Computed values

At the rigid-ion Morse (force field) level, O3SnZn in R32, rhombohedral shows a volume of 11.1 Å³ per atom. At the WC level, Ag2Cu3NiSn2 in Pm, monoclinic shows a density of states within about 0.2 eV of the Fermi level of 0.378 states/eV per atom. According to Tersoff (force field), SiO2 in P6222 has an energy relative to the Cmcm structure of -65.98 meV/atom. At the DFT (PBEsol) level, a nanosheet of GeSe4Sn (both in-plane lattice constants changed by +2.4%) shows an ionization potential of 5.97 eV. According to DFT (PBEsol), NTi has a density of 5.523 g/cm³, a mean distance to the nearest neighbour of 2.103 Å, a lattice constant a of 4.206 Å and a mean distance from the Ti site to its 6 nearest neighbours of 2.103 Å. In the lab, it shows a density of 5.4 g/cm³ (face-centred cubic, 298 K) and a = 4.24 Å (rock salt, 300 K). According to DFT (PBE), Al2PAs in P3m1 has a theoretical band gap of 1.72 eV. According to r²SCAN+D3(BJ), Ga4TeSeS2 in P3m1 (remark: doubtful: it includes the strain energy of another functional's geometry) has a formation energy of -0.64 eV per atom. At the DFT (PBE) level, HfO6Ti2 in C2, monoclinic shows a theoretical band gap of 3.87 eV. According to WC, a sheet of Sn2CO2 has a lowest optical phonon at the zone centre (negative if imaginary) of 106.5 cm⁻¹. According to PET-OMat-S (machine-learned potential), CuNiSc2V2 in P4/mmm, tetragonal has a formation energy of 0.01 eV per atom. According to WC, fcc Co has a net magnetic moment of 1.58 μB per atom. In the lab, Co (Fm-3m) shows a saturation moment per atom of 1.753 μB (fcc, 0 K). At the PET-OMAD-S (machine-learned potential) level, Cd5Se2Te3 in Cm, monoclinic shows a volume of 31.7 Å³ per atom. According to r2SCAN meta-GGA, C2TaW in P4/mmm, tetragonal has a volume of 10.7 Å³ per atom. At the DFT (PBEsol) level, Cu4GeP10 in R3m shows a volume of 16.7 Å³ per atom. According to PET-MAD-S 1.6 (machine-learned potential), LiHg in Pm-3m (on the lattice of LiMg) has a bulk modulus of 19 GPa. According to PBE+U, Eu3Ge4Pd4 in I-43m, cubic has a lattice constant a of 7.871 Å.